Relaxed structures from a DFT study of Na on Mo's site in MoS2 (R3m)

They can include metastable forms and reference structures, such as a clean host or a free molecule. Learned potentials proposed many of the starting structures, and made any amorphous part.

A periodic cell (Mo15NaS32, charge -4, net moment 1 μB), relaxed in DD-RSH-CAM:
48
Lattice="6.3508 -3.6667 -6.1949 0 7.3333 -6.1949 6.3508 3.6667 6.1949" pbc="T T T"
Na 6.356 3.667 -12.37
S 6.354 -1.646 -7.754
S 4.769 0.969 -7.752
S 7.939 0.969 -7.752
S 6.354 3.671 -7.761
S 1.737 6.328 -7.754
S 10.973 6.329 -7.755
S 3.217 3.648 -7.749
S 9.491 3.649 -7.748
S 4.804 6.401 -7.74
S 7.905 6.402 -7.74
Mo 4.77 -0.817 -6.197
Mo 7.938 -0.817 -6.197
Mo 3.201 1.846 -6.202
Mo 9.508 1.847 -6.202
Mo 6.354 1.869 -6.205
Mo 1.667 4.531 -6.197
Mo 11.042 4.532 -6.197
Mo 4.797 4.568 -6.204
Mo 7.912 4.569 -6.204
Mo 3.254 7.288 -6.195
Mo 6.355 7.322 -6.199
Mo 9.457 7.289 -6.196
S 3.224 3.643 -4.652
S 9.485 3.644 -4.652
S 6.355 3.672 -4.652
S 4.81 6.396 -4.657
S 7.9 6.397 -4.657
S 6.354 -1.63 -4.628
S 4.77 0.976 -4.649
S 7.939 0.977 -4.649
S 1.753 6.318 -4.624
S 10.957 6.319 -4.624
S 3.146 1.816 -1.509
S 6.353 1.835 -1.528
S 9.56 1.816 -1.51
S 4.763 4.585 -1.531
S 7.944 4.586 -1.531
S 6.354 7.364 -1.513
Mo 4.756 2.746 -0.001
Mo 7.952 2.747 -0.001
Mo 6.354 5.505 -0.001
S 3.145 1.815 1.505
S 6.354 1.835 1.526
S 9.562 1.816 1.504
S 4.761 4.586 1.529
S 7.947 4.586 1.528
S 6.354 7.367 1.503

A periodic cell (Mo15NaS32, charge -3, net moment 2 μB), relaxed in DD-RSH-CAM with forces of up to 0.12 eV/Å left:
48
Lattice="6.3508 -3.6667 -6.1949 0 7.3333 -6.1949 6.3508 3.6667 6.1949" pbc="T T T"
S 6.35 -1.632 -7.774
S 6.352 3.676 -7.759
S 1.725 6.343 -7.757
S 10.971 6.342 -7.767
S 4.766 0.983 -7.748
S 7.945 0.976 -7.749
S 3.2 3.654 -7.747
S 9.507 3.653 -7.744
S 4.803 6.402 -7.741
S 7.897 6.396 -7.746
Na 6.345 -3.647 -6.169
Mo 4.79 -0.798 -6.197
Mo 7.932 -0.812 -6.198
Mo 9.525 1.845 -6.203
Mo 3.188 1.851 -6.203
Mo 6.357 1.876 -6.205
Mo 1.639 4.533 -6.197
Mo 11.076 4.527 -6.196
Mo 4.79 4.574 -6.205
Mo 7.915 4.573 -6.204
Mo 9.461 7.247 -6.196
Mo 3.233 7.264 -6.196
S 4.765 0.991 -4.653
S 7.947 0.983 -4.653
S 3.208 3.649 -4.655
S 9.501 3.647 -4.658
S 6.353 3.676 -4.654
S 4.808 6.396 -4.658
S 7.892 6.39 -4.651
S 6.351 -1.61 -4.606
S 1.743 6.329 -4.62
S 10.953 6.326 -4.609
S 3.142 1.814 -1.507
S 6.357 1.835 -1.535
S 9.576 1.808 -1.5
S 4.769 4.574 -1.536
S 7.946 4.573 -1.534
S 6.353 7.34 -1.524
Mo 6.355 -0.002 -0.005
Mo 4.762 2.741 -0.002
Mo 7.954 2.74 -0.001
Mo 6.359 5.492 -0.002
S 3.141 1.813 1.501
S 6.358 1.835 1.534
S 9.579 1.807 1.496
S 4.767 4.575 1.532
S 7.949 4.574 1.531
S 6.354 7.341 1.514

A periodic cell (Mo15NaS32, charge -1), relaxed in DD-RSH-CAM:
48
Lattice="6.3508 -3.6667 -6.1949 0 7.3333 -6.1949 6.3508 3.6667 6.1949" pbc="T T T"
S 6.343 -1.597 -7.783
S 4.759 0.999 -7.757
S 7.957 0.973 -7.753
S 6.345 3.671 -7.775
S 1.709 6.344 -7.761
S 10.932 6.328 -7.781
S 4.793 6.406 -7.752
S 7.872 6.384 -7.766
Mo 4.815 -0.789 -6.212
Mo 7.946 -0.829 -6.21
Mo 6.355 1.877 -6.216
Mo 1.62 4.555 -6.213
Mo 4.783 4.57 -6.217
Mo 7.902 4.566 -6.217
Mo 9.453 7.202 -6.213
Mo 3.204 7.265 -6.21
S 4.758 1.004 -4.667
S 7.958 0.978 -4.672
S 3.197 3.65 -4.672
S 9.503 3.64 -4.68
S 6.345 3.673 -4.661
S 1.719 6.337 -4.652
S 4.798 6.401 -4.674
S 7.87 6.379 -4.659
S 6.345 -1.581 -4.629
S 10.918 6.315 -4.63
S 6.37 1.83 -1.559
S 4.781 4.561 -1.554
S 7.949 4.558 -1.554
S 3.157 7.308 -1.553
S 9.542 7.317 -1.56
S 3.151 1.83 -1.529
S 9.595 1.797 -1.509
S 6.347 7.319 -1.547
Mo 6.351 0.008 -0.018
Na 12.666 0.029 0.006
Mo 4.779 2.73 -0.015
Mo 7.956 2.73 -0.013
Mo 3.189 5.499 -0.019
Mo 6.367 5.48 -0.016
Mo 9.523 5.51 -0.019
Mo 4.745 8.19 -0.017
S 3.151 1.83 1.498
S 6.369 1.83 1.53
S 9.596 1.796 1.479
S 4.781 4.561 1.522
S 7.95 4.56 1.524
S 6.347 7.32 1.509

A periodic cell (Mo15NaS32, charge -1), relaxed in DD-RSH-CAM with forces of up to 0.13 eV/Å left:
48
Lattice="6.3508 -3.6667 -6.1949 0 7.3333 -6.1949 6.3508 3.6667 6.1949" pbc="T T T"
S 6.35 -1.614 -7.778
S 4.757 0.985 -7.756
S 7.95 0.97 -7.756
S 3.205 3.644 -7.755
S 9.488 3.631 -7.758
S 6.345 3.669 -7.773
S 1.74 6.322 -7.786
S 10.926 6.316 -7.777
S 4.797 6.405 -7.755
S 7.875 6.388 -7.765
Mo 4.811 -0.808 -6.211
Mo 7.941 -0.827 -6.21
Mo 6.353 1.872 -6.215
Mo 11.037 4.536 -6.211
Mo 1.658 4.56 -6.212
Mo 4.786 4.57 -6.218
Mo 7.903 4.567 -6.216
Mo 9.445 7.232 -6.215
Mo 3.231 7.288 -6.212
S 4.756 0.989 -4.668
S 7.951 0.975 -4.668
S 3.211 3.642 -4.672
S 9.483 3.629 -4.667
S 6.345 3.672 -4.663
S 4.801 6.401 -4.672
S 7.873 6.385 -4.661
S 6.35 -1.603 -4.635
S 1.754 6.314 -4.628
S 10.91 6.304 -4.633
S 6.363 1.834 -1.553
S 4.776 4.574 -1.552
S 7.938 4.568 -1.552
S 3.156 1.828 -1.53
S 9.582 1.805 -1.52
S 6.356 7.351 -1.534
Mo 6.352 0.001 -0.018
Na 12.691 0.003 0.005
Mo 4.772 2.744 -0.015
Mo 7.955 2.737 -0.014
Mo 3.18 5.497 -0.019
Mo 6.358 5.495 -0.015
Mo 9.525 5.505 -0.018
S 3.156 1.827 1.499
S 6.364 1.832 1.523
S 9.584 1.801 1.485
S 4.776 4.574 1.523
S 7.94 4.568 1.523
S 6.357 7.354 1.498

A periodic cell (Mo15NaS32, charge -2, net moment 3 μB), relaxed in DD-RSH-CAM:
48
Lattice="6.3508 -3.6667 -6.1949 0 7.3333 -6.1949 6.3508 3.6667 6.1949" pbc="T T T"
Na 6.356 3.666 -12.362
S 6.354 -1.652 -7.769
S 6.354 3.668 -7.759
S 1.742 6.333 -7.769
S 10.967 6.334 -7.769
S 4.763 0.967 -7.746
S 7.944 0.967 -7.746
S 3.218 3.644 -7.748
S 9.49 3.645 -7.748
S 4.808 6.399 -7.747
S 7.901 6.399 -7.746
Mo 4.778 -0.826 -6.198
Mo 7.931 -0.826 -6.198
Mo 3.183 1.838 -6.202
Mo 6.354 1.867 -6.204
Mo 1.679 4.551 -6.196
Mo 4.796 4.571 -6.203
Mo 7.913 4.571 -6.203
Mo 11.029 4.551 -6.197
Mo 3.256 7.281 -6.197
Mo 9.454 7.281 -6.197
S 4.763 0.972 -4.655
S 7.946 0.973 -4.655
S 3.225 3.639 -4.652
S 9.484 3.639 -4.653
S 6.355 3.669 -4.651
S 4.814 6.395 -4.651
S 7.896 6.395 -4.651
S 6.355 -1.634 -4.615
S 1.765 6.318 -4.605
S 10.945 6.318 -4.605
S 3.148 1.823 -1.513
S 6.354 1.835 -1.537
S 9.559 1.823 -1.513
S 4.771 4.583 -1.538
S 7.936 4.583 -1.538
S 6.354 7.372 -1.512
Mo 6.355 -0.002 -0.005
Mo 4.764 2.75 -0.003
Mo 7.945 2.75 -0.003
Mo 3.175 5.505 -0.008
Mo 6.354 5.506 -0.002
S 3.147 1.823 1.505
S 6.354 1.834 1.532
S 9.561 1.822 1.505
S 4.77 4.583 1.533
S 7.939 4.583 1.533
S 6.354 7.374 1.504
